Within r2SCAN shifted to the HSE06 gap + spin-orbit coupling, Pb₂KCl₅ in P2₁/c is found to have a refractive index at 589 nm (along b) of 2.13, a refractive index at 589 nm (at 25° from c) of 2.14 and a refractive index at 589 nm (at 25° from a) of 2.15.
Cu2PdSi in Cmcm was studied in r²SCAN, where its formation energy equals -0.23 eV per atom.
Co₂Sr₃O₆ in C2/c was studied in r2SCAN+U, where its distance to the next valence band of its spin equals 0.00 eV.
Within r²SCAN, Hf₃AuN₂ in P6₃/mmc is found to have a states at Fermi level with spin-orbit coupling of 0.54 per eV per atom.
Within r²SCAN, CoSn-type InNi is found to have a permittivity at 633 nm (ε1) of -5.2 and a permittivity at 633 nm (ε2) of 15.
Within r2SCAN+U, CrLi₄SiO₆ in C2 is found to have an energy above hull of 53 meV/atom and a density of 3.54 g/cm³.
Ag₃Gd₃GeSi₂ in P-62m was studied in r²SCAN, where its volume equals 20.7 Å³ per atom.
Rb3Cu2MnBr8 in P-3m1 was studied in r2SCAN+U+rVV10, where its spin polarisation of current equals 100 %.
Li₂V₂O₁₁P₂ in P2₁2₁2 was studied in r2SCAN shifted to the HSE06 gap, where its refractive index at 589 nm (along a) equals 2.02, its refractive index at 589 nm (along b) equals 1.97 and its refractive index at 589 nm (along c) equals 1.86.
PdPt4Cu in P4/mmm was studied in r²SCAN, where its sizes of spin moments (with spin-orbit coupling, Pd) equals 0.09 μB, its sizes of spin moments (with spin-orbit coupling, Pt) equals 0.06 μB and its net spin moment (with spin-orbit coupling) equals 0.32 μB per formula unit.
PaCsPo₃ in Pm-3m was studied in r2SCAN+rVV10, where its volume equals 44.4 Å³ per atom.
Within r2SCAN+rVV10, CsSCN in Pnma is found to have a shear modulus of 6.0 GPa, a Young's modulus of 16.0 GPa, a Poisson ratio of 0.34, a density of 3.12 g/cm³, a hydrostatic bulk modulus of 16.1 GPa and a universal anisotropy index of 1.8. When it is measured, the density is 2.98 g/cm³ (orthorhombic) and the bulk modulus is 13.2 GPa (adiabatic).
CuRhSrSb₂ in P4/nmm was studied in r²SCAN, where its interband ε2 (3 eV) equals 11 and its interband ε2 (5 eV) equals 8.8.
Within r²SCAN, Mg₃Ca₇ in C2/m is found to have a shear modulus of 10.3 GPa, a Young's modulus of 26.5 GPa, a Poisson ratio of 0.29, a density of 1.63 g/cm³, a hydrostatic bulk modulus of 21.1 GPa and a universal anisotropy index of 1.3. When Mg3Ca7 (amorphous) is measured, the density is 1.45 g/cm³ (metallic glass).
Pt₆Ti₅Hf in Cmmm was studied in r²SCAN, where its mean Bader basin volume (Hf) equals 12.6 Å³, its mean Bader basin volume (Ti) equals 9.9 Å³ and its mean Bader basin volume (Pt) equals 21.2 Å³.
MnErCsCl₆ in P312 was studied in r2SCAN+U+rVV10, where its nearest neighbours (Mn–Cl) equals 2.55 Å, its nearest neighbours (Er–Cl) equals 2.61 Å and its nearest neighbours (Cs–Cl) equals 3.43 Å.
Within r²SCAN, the 193Ir Mössbauer spectrum of V3Ir5 in Amm2 is found to have a mean isomer shift against Ir metal of 0.94 mm/s.
LiN₃·H₂O in P6₃/mcm was studied in r2SCAN + spin-orbit coupling, where its valence spin splitting equals 0.00 meV, its valence spin splitting coefficient α equals 0.00 eV Å, its conduction spin splitting equals 0.00 meV and its conduction spin splitting coefficient α equals 0.00 eV Å.
FePa₂Th in Cmcm was studied in r²SCAN, where its permittivity at 633 nm (ε1) equals -8.8 and its permittivity at 633 nm (ε2) equals 36.
AuCuZr₂ in P4mm was studied in r²SCAN (remark: metallic, and in good metals electrons carry most of the heat), where its bulk over shear modulus equals 2.43, its longitudinal sound speed equals 4.53 km/s, its transverse sound speed equals 2.34 km/s, its mean sound speed equals 2.62 km/s, its Debye temperature equals 294 K and its minimum lattice thermal conductivity equals 0.73 W/(m K).
Within r²SCAN, AlHf₂ScC in P4/mmm is found to have a nearest neighbours (Sc–C) of 2.22 Å, a nearest neighbours (Hf–C) of 2.23 Å and a nearest neighbours (Hf–Al) of 3.15 Å.
orthorhombic AlPdDy was studied in r²SCAN, where its interband ε2 (0.5 eV) equals 45, its interband ε2 (0.75 eV) equals 36, its interband ε2 (1 eV) equals 38, its interband ε2 (1.25 eV) equals 36, its interband ε2 (1.5 eV) equals 30 and its interband ε2 (2 eV) equals 18.
CrFePt2 in I-4m2 was studied in r²SCAN, where its magnetic moment equals 0.05 μB per atom.
Zr₂As₂TeS in Imm2 was studied in HSE06, where its theoretical band gap equals 0.00 eV.